pyrite-type MnTe2 (Pa-3): calculated and measured properties

Bulk modulus: calculated: r2SCAN+rVV10 44 GPa; r2SCAN 42 GPa | expt.: 32.4 GPa (pyrite)
Formation energy: calculated: PBE -0.107 eV/atom; PBE0 -0.528 eV/atom; r2SCAN -0.405 eV/atom; revTPSS -0.155 eV/atom; r2SCAN+rVV10 -0.405 eV/atom; optB88-vdW -0.124 eV/atom; MS2 -0.264 eV/atom; LAK -0.387 eV/atom; vdW-DF-cx -0.137 eV/atom; LDA -0.076 eV/atom; B3LYP -0.473 eV/atom; PBEsol -0.107 eV/atom; HSE06 -0.514 eV/atom; r2SCAN+rVV10, corrected for spin-orbit coupling -0.399 eV/atom | expt.: -124.7 kJ/mol, or -0.4308 eV/atom (formation enthalpy, powder, 298 K, EMF with liquid electrolyte); -30 kcal/mol, or -0.434 eV/atom (formation enthalpy, 298 K); -125.6 kJ/mol, or -0.4339 eV/atom (formation enthalpy); -123.4 kJ/mol, or -0.4263 eV/atom (formation enthalpy, cubic, 298 K)
Volume: calculated: AM05 21.39 Å³/atom; vdW-DF-cx 22.4 Å³/atom; r2SCAN 28 Å³/atom; PET-OMATPES (a learned potential that was trained on r2SCAN), at its own relaxed structure and not DFT's 28.63 Å³/atom; HSE06 28.42 Å³/atom; r2SCAN0 28.76 Å³/atom; LDA 20.55 Å³/atom; revPBE 27.63 Å³/atom; r2SCANh 28.43 Å³/atom; PBEsol 21.5 Å³/atom; PBE0 28.46 Å³/atom; PBE 24.11 Å³/atom; OFR2 24.24 Å³/atom; LAK 30.23 Å³/atom | expt.: 27.89 Å³/atom (diffraction)
Lattice constant a: calculated: B3LYP 7.137 Å; PBE0 6.99 Å; LAK 7.132 Å; AM05 6.356 Å; r2SCAN 6.952 Å; HSE06 6.986 Å; r2SCAN+rVV10 6.898 Å; PBE 6.614 Å; LDA 6.271 Å; BEEF-vdW 6.989 Å; vdW-DF-cx 6.454 Å; BLYP 7.078 Å; PBEsol 6.367 Å; r2SCAN+D4 6.908 Å | expt.: 6.954 Å (pyrite); 6.95 Å (C2 (pyrite type), diffraction)
Highest zone-center phonon (calculated without LO-TO splitting): calculated: r2SCAN+rVV10 174 cm⁻¹ | expt.: 183 cm⁻¹ (single crystal, polarised Raman scattering)
Density: calculated: r2SCAN 6.13 g/cm³; r2SCAN+rVV10 6.28 g/cm³ | expt.: 6.15 g/cm³ (from lattice constant)